[PET-OMAD-S (machine-learned potential)] rock-salt YS (Fm-3m), at 6 GPa: volume = 19.2 Å³ per atom [observed: YS (Fm-3m) at ambient pressure: volume = 20.65 Å³/atom (diffraction)]
[PBE+D3(BJ)] monoclinic ordered In0.625Ga0.375Te0.375Se0.625 (Cm), -2% strain applied along the [010] axis: volume = 29.3 Å³ per atom